Within DFT-PBEsol, BaSnF6 in Fm-3m (+0.8% biaxial strain in the (001) plane) is found to have a static permittivity of 5.0. Within OFR2, rhombohedral LuAlB2O6 in R-3 (remark: doubtful) is found to have a hole mass (harmonic mean over directions) of 1.284 m_e. Within r2SCAN+D3(BJ)-ATM, rhombohedral BeMg3S3Se in R3m (remark: doubtful) is found to have a mean electron mass of 0.42 electron masses. tetragonal Ti-Ga-Al compound Ti5GaAl4 in P4/mmm was studied in DFT-PBEsol, where its energy of formation equals -0.44 eV per atom. hcp Rh in P63/mmc (at 12 GPa) was studied in MN15-L (remark: doubtful), where its mean Fermi velocity equals 4.130 10⁵ m/s. Within DFT-PBEsol, tetragonal indium gallium nitride In2Ga3N5 in I-4m2 is found to have an energy of formation of -0.30 eV per atom. orthorhombic Hf-Pd-Au compound HfPd3Au2 in Cmmm was studied in DFT-PBEsol, where its bulk modulus equals 190 GPa. RuSn in Pm-3m (on the lattice of RuAl) was studied in PBEsol+DMFT, where its largest lasting moment of a d shell in the paramagnet equals 0.053 μB, its largest instantaneous moment of a d shell equals 1.338 μB and its mass enhancement of the quasiparticles equals 1.118. fluorite-type strontium chloride was studied in DFT-r2SCAN, where its lattice constant a equals 6.994 Å, its density equals 3.078 g/cm³, its mean distance to the nearest neighbour equals 3.028 Å and its mean distance from Cl to its 4 nearest neighbours equals 3.028 Å. Experimentally, it has a = 6.977 Å (fluorite type) and a density of 3.05 g/cm³ (cubic). rhombohedral Si3Ge5 in R3m was studied in DFT-PBEsol, where its energy of formation equals 0.01 eV per atom. Within DFT-HSE06, hexagonal Y2O3 (yttrium oxide) in P63/mmc is found to have a computed smallest direct gap of 4.962 eV. Measurements on Y2O3 (Ia-3) find a band gap of 5.6 eV (approximate value). 2H-gallium(II) sulfide was studied in DFT (LDA), where its volume equals 20.7 Å³ per atom. In the lab, GaS (P63/mmc) shows a volume of 21.57 Å³/atom (diffraction). Within DFT-PBEsol, In2BP3 in I-4m2 (-3% uniaxial strain along [001]) is found to have a volume of 19.9 Å³ per atom. Within PBEsol+DMFT, tetragonal V-Sn compound V2Sn in I4/mmm is found to have a largest lasting moment of a d shell in the paramagnet of 0.233 μB, a largest instantaneous moment of a d shell of 1.929 μB and a mass enhancement of the quasiparticles of 1.355. Within SG4, RbLi5Bi2 in P3m1 is found to have a shear modulus (Hill average) of 9.72 GPa, a Young's modulus (Hill average) of 24.51 GPa, an elastic constant C11 of 48.22 GPa, an elastic constant C12 of 11.47 GPa, an elastic constant C13 of 3.32 GPa and an elastic constant C33 of 28.73 GPa. Within DFT-PBEsol, rhombohedral Rb2K2BeAsP in R3m (remark: doubtful) is found to have a mean electronic relative permittivity of 4.610 and a long-wavelength refractive index (mean over directions) of 2.147. Au5Sn in R32 (+1.5% uniaxial strain along [0001], other dimensions held) was studied in CHGNet 0.3.0 (machine-learned potential), where its lowest optical phonon at the zone centre (negative if imaginary) equals -37.38 cm⁻¹. tetragonal Au-Ag-Cu compound Au3AgCu2 in P4/mmm was studied in EAM (force field), where its bulk modulus equals 131 GPa. monoclinic Sn2OH2 in C2/m was studied in rVV10, where its shear modulus (Hill average) equals 9.91 GPa, its Young's modulus (Hill average) equals 24.70 GPa and its Poisson's ratio (Hill average) equals 0.246. Within PET-OMat-S (machine-learned potential), monoclinic SrAl2O4 (strontium aluminate) in C2 (under biaxial strain of +1.5% in the (010) plane) is found to have a volume of 14.5 Å³ per atom. Experimentally, unstrained SrAl2O4 (P21) has a volume of 13.71 Å³/atom (diffraction). monoclinic cesium gallium selenide CsGaSe2 in C2/c was studied in DFT-r2SCAN, where its volume equals 35.0 Å³ per atom. HfAu2Cu in P4/mmm (on the lattice of TaAu2Cu) was studied in AM05 (remark: doubtful), where its mean Fermi velocity equals 6.432 10⁵ m/s. rhombohedral Sn2SeS3 in R-3m (under biaxial strain of +1.2% in the (0001) plane) was studied in DFT-r2SCAN (remark: without LO-TO splitting), where its top optical phonon equals 309 cm⁻¹. trigonal cobalt aluminum silicide Co2Al2Si in P-3m1 was studied in vdW-DF3-opt2, where its density of states within about 0.2 eV of the Fermi level equals 0.602 states/eV per atom.